{"formula": "CsPbCl₂F", "sg": "P4/mmm", "xc": "r²SCAN", "magnetic moment per atom [μB/atom]": 0.00}
{"formula": "Pb₂PoSe", "sg": "Fd-3m", "xc": "HSE", "calculated band gap Eg [eV]": 0.60}
{"formula": "BaNbVO₆", "sg": "Pc", "xc": "r2SCAN, for one domain at 0 K", "abs(d33) [pC/N]": 3.8}
{"formula": "Ac₂GeCl₂", "sg": "P-3m1", "case": "start: r²SCAN", "xc": "GW (G0W0 from r2SCAN)", "calculated band gap Eg [eV]": 1.26}
{"formula": "Na₃VO₄", "sg": "P2₁", "xc": "r²SCAN", "optical dielectric constant": 2.70, "min. optical phonon freq. [cm^-1]": 78, "highest phonon frequency at Γ with the non-analytical term correction [cm^-1]": 938, "1/ε∞ − 1/ε_0": 0.224}
{"formula": "hexagonal SrNiO3", "sg": "P63/mmc", "xc": "r2SCAN+U", "density [g/cm^3]": 5.44, "signed distance to the hull of all other phases (positive above) [meV per atom]": 17}
{"formula": "BaAu₂Sb₂", "sg": "I4/mmm", "xc": "r²SCAN", "average interband ε2 from 800 to 2500 nm": 16.5, "volume-normalized absorption cross-section of a small spherical particle in water, averaged over λ = 700–1350 nm [μm² per μm³]": 5.6, "volume-normalized absorption cross-section of a small spherical particle in water, averaged over λ = 400–700 nm [μm² per μm³]": 22.2}
{"formula": "(H₃O)MgF₃", "sg": "R3", "xc": "GGA-PBEsol", "minimum principal strain per unit electric field along the polar axis [pC/N]": -0.4, "highest piezoelectric coupling k² for thickness-shear vibration [%]": 1.4, "maximum e31,f [C/m2]": 0.35, "largest ratio of the squared effective piezoelectric coefficient e31,f to the absolute permittivity [GPa]": 1.9}
{"formula": "Na₂Zn₃SiAs₄", "sg": "Pm", "xc": "HSE", "calculated band gap Eg [eV]": 0.00}
{"formula": "PaUN2", "sg": "P4/mmm", "xc": "r²SCAN", "density [g/cm^3]": 13.83, "cohesive energy (E_coh) [eV atom⁻¹]": 6.99, "density of states at the Fermi energy [per eV per atom]": 0.868}
{"formula": "NbMo₂Al", "sg": "P4₂/mmc", "xc": "GGA-PBEsol", "magnetic moment per atom [μB/atom]": 0.00}
{"formula": "RbLiCd₂Bi₂", "sg": "P-3m1", "case": "temperature: 300", "xc": "scattering in proportion to the density of states in r2SCAN with spin-orbit coupling", "Seebeck coefficient α (no doping, 300 K, 1/τ ∝ DOS) [μV K⁻¹]": -131}
{"formula": "Zr₂RhIrBi₂", "sg": "P-4m2", "xc": "r2SCAN+D4", "E_form [eV atom⁻¹]": -0.81}
{"formula": "MgAl₂Se₂S₂", "sg": "R-3m", "xc": "a fit to the RPA's screening (on r2SCAN's bands)", "inverse screening radius [Å⁻¹]": 1.21}
{"formula": "double perovskite Ba₂ScTaO₆", "sg": "Fm-3m", "xc": "HSE", "calculated band gap Eg [eV]": 4.70, "expt.": "band gap = 4.66 eV (powder, diffuse reflectance)"}
{"formula": "Cs₂TeO₃", "sg": "P321", "xc": "an independent-particle absorption spectrum (r2SCAN, shifted to HSE06's gap)", "ε∞ (IPA)": 2.98, "Vd": 30.5, "variation of the optical absorption onset with polarisation [eV]": 0.08, "absorption coefficient at 240 nm [per μm]": 27.72, "calculated blueshift of the optical absorption onset from the electronic band gap [eV]": 0.16}
{"formula": "Na2LiI3Br2", "sg": "C2/m", "xc": "r2SCAN+rVV10", "volume [Å3/atom]": 30.9}
{"formula": "MgCd₂TeO₆", "sg": "R3", "xc": "G0W0 with spin-orbit coupling", "calculated band gap Eg [eV]": 3.78}
{"formula": "CsSnVO4", "sg": "P3m1", "xc": "r²SCAN", "magnetic moment per atom [μB/atom]": 0.00}
{"formula": "Zr₂NiN", "sg": "Cmcm", "xc": "r²SCAN", "E_form [eV atom⁻¹]": -1.11}
{"formula": "monoclinic ScOF", "sg": "P2₁/c", "xc": "HSE06, on the structure from r2SCAN, of the electrons alone, at long wavelengths", "HSE06-calculated refractive-index anisotropy Δn": 0.155, "HSE06 refractive index": 1.806}
{"formula": "ScOI", "sg": "Pmmn", "xc": "vdW-DF-cx", "magnetic moment per atom [μB/atom]": 0.00}
{"formula": "NaHgF3", "sg": "P42/mmc", "xc": "r²SCAN", "E_form [eV atom⁻¹]": -2.00}
{"formula": "CsCu₂I₃", "sg": "Cmcm", "xc": "r²SCAN", "density [g/cm^3]": 4.96, "signed distance to the hull of all other phases (positive above) [meV per atom]": 7, "cohesive energy (E_coh) [eV atom⁻¹]": 2.78, "expt.": "density = 5.01 g/cm³ (single crystal)"}